Calculated properties

tetragonal anhydrous lithium hydroxide (P4/nmm), uniaxial strain ε = -1.5% along [100] by LDA => relative permittivity εr (electronic contribution, averaged over directions) 2.428, n∞ (orientational average) 1.558 [measured: unstrained LiOH (P4/nmm): refractive index 1.464]
tetragonal niobia (I4/mmm) by PBE => length of lattice vector a 5.253 angstrom, unit-cell parameter c 9.619 angstrom, crystal density 3.326 g/cc, average distance from each atom to its closest neighbor 1.911 angstrom, smallest separation between any niobium atom and another atom 1.889 angstrom [measured: Nb2O5 (monoclinic): density 4.6 g/cm³]
hexagonal indium(III) nitride by GFN1-xTB (tight binding) => volume 17.4 Å³/atom [measured: volume 15.39 Å³/atom (diffraction)]
CdPb₅O₆, sheet, -0.5% in-plane uniaxial strain perpendicular to the shortest lattice vector by PW91 (remark: doubtful) => EA 2.33 eV
tetragonal Co₃Pt₂Cu₃ (P4mm), +3.6% [001]/[110] shear strain by MACE-MPA-0 (machine-learned potential) => E(ε) − E(0) 5.234 meV atom⁻¹, shear stress component 3.662 GPa
Ba2AlNbO6 (P4/mmm), at 7.5 GPa by PBEsol => volume 12.2 Å³/atom
trigonal PbCdSnH₂ (P3m1) by MACE-MPA-0 (machine-learned potential) (remark: without LO-TO splitting) => highest optical phonon frequency at Γ 1340 cm-1
CrFeB (Fmmm) by PBE => volume 9.0 Å³/atom
W2Re2SeTe7 (P3m1) by LAK (remark: doubtful: it includes the strain energy of another functional's geometry) => ΔHf 0.11 eV/atom
rhombohedral Hf₃SSe₅ (R3), biaxially strained by +1% in the (0001) plane by r²SCAN+D3(BJ) => volume 25.0 Å³/atom
cubic perovskite rubidium cadmium trifluoride, +1.5% [001]/[110] shear strain by PBEsol => lowest optical phonon frequency at Γ (imaginary shown as negative) 51.21 cm-1, relative permittivity εr (electronic contribution, averaged over directions) 2.455, n∞ (orientational average) 1.567
hexagonal Ti₄AlGeC₂ (P6̄m2), biaxially strained by -1.2% in the (0001) plane by PBE => lattice strain perpendicular to the (0001) planes 0.610 %